Simulation summary

PBEsol gives wurtzite BAs a V/N of 13.6 Å³/atom. As measured, BAs (F-43m) has a volume of 13.63 Å³/atom (diffraction).
revPBE+D3(BJ) gives rock-salt NaBr in Fm-3m a V/N of 25.7 Å³/atom. Experiment gives NaBr (Fm-3m) a volume of 26.65 Å³/atom (305 K, diffraction).